trigonal NaMn2F6 (space group P-31c) by PBE => mean atomic volume 12.7 Å3/atom
rhombohedral K3Au3Sb2 (space group R-3m) by r2SCAN+rVV10 => mean atomic volume 29.4 Å3/atom; vs expt.: volume 29.83 Å³/atom (diffraction)